We ran DD-r²SCANH on Al2CS [I-42d] and found that its theoretical E_g (direct) is 2.990 eV.
When Mg2SeTe [R3m] is calculated with r²SCAN0, the theoretical E_g (direct) is 3.583 eV.
When orthorhombic diantimony triselenide (under biaxial strain of -1% in the (010) plane) is calculated with sX-LDA, the theoretical E_g (direct) is 1.143 eV. Experiment gives unstrained Sb2Se3 (orthorhombic, Pnma) a smallest direct gap of 1.17 eV (298 K).
We ran HSE12s on Li2Na4PSb [Amm2] and found that its theoretical E_g (direct) is 1.373 eV and its reciprocal of the direction-averaged inverse hole effective mass is 0.641 mₑ.
When Sn2TiC3 [P63mc] is calculated with GLLB-SC, the theoretical E_g (direct) is 2.572 eV.
When AlS (aluminium monosulfide) [R-3m] is calculated with PBE0, the theoretical E_g (direct) is 4.001 eV.
When AlIn3P4 [I-42m] is calculated with DD-RSH-CAM, the theoretical E_g (direct) is 1.955 eV. Experiment gives AlIn3P4 (alloy, P63mc) a band gap of 2.05 eV (nanostructure, 300 K, cathodoluminescence).
We ran B3PW91 on AlIrBe4 [F-43m] and found that its theoretical E_g (direct) is 1.836 eV.
When BeRb2Cs2AsP [R3m] (under biaxial strain of +0.75% in the (0001) plane) is calculated with DD-r²SCANH, the theoretical E_g (direct) is 2.311 eV.
When Ag2PbO2 (silver plumbite) [C2/c] (under biaxial strain of +1.2% in the (010) plane) is calculated with DD-PBE0, the theoretical E_g (direct) is 2.578 eV.
We ran HSE06+D3 on C2HgN2S2 [P21/c] and found that its theoretical E_g (direct) is 3.773 eV.
We ran HSE06 on Al3ScN4 [P3m1] ((0001) biaxial strain, ε_∥ = +1%, ε_⊥ = 0) and found that its theoretical E_g (direct) is 4.263 eV.
We ran MS2 on RbCs3S2 [P-4m2] (at p = 1 GPa) and found that its theoretical E_g (direct) is 2.533 eV.
We ran HISS on Na2K4PAs [P-6m2] and found that its theoretical E_g (direct) is 1.112 eV, its reciprocal of the direction-averaged inverse hole effective mass is 0.816 mₑ, its shear modulus (VRH average) is 11.98 GPa, its modulus of elasticity (Hill average) is 29.54 GPa, its second-order elastic constant C11 is 38.64 GPa and its second-order elastic constant C12 is 12.27 GPa.
When ZnCN2 (zinc carbodiimide) [I-42d] (at p = 6 GPa) is calculated with HSE06, the theoretical E_g (direct) is 5.341 eV.
We ran HSE06 on Ruddlesden-Popper dibarium stannate [I4/mmm] (uniaxially strained by +3% along [100]) and found that its theoretical E_g (direct) is 4.600 eV.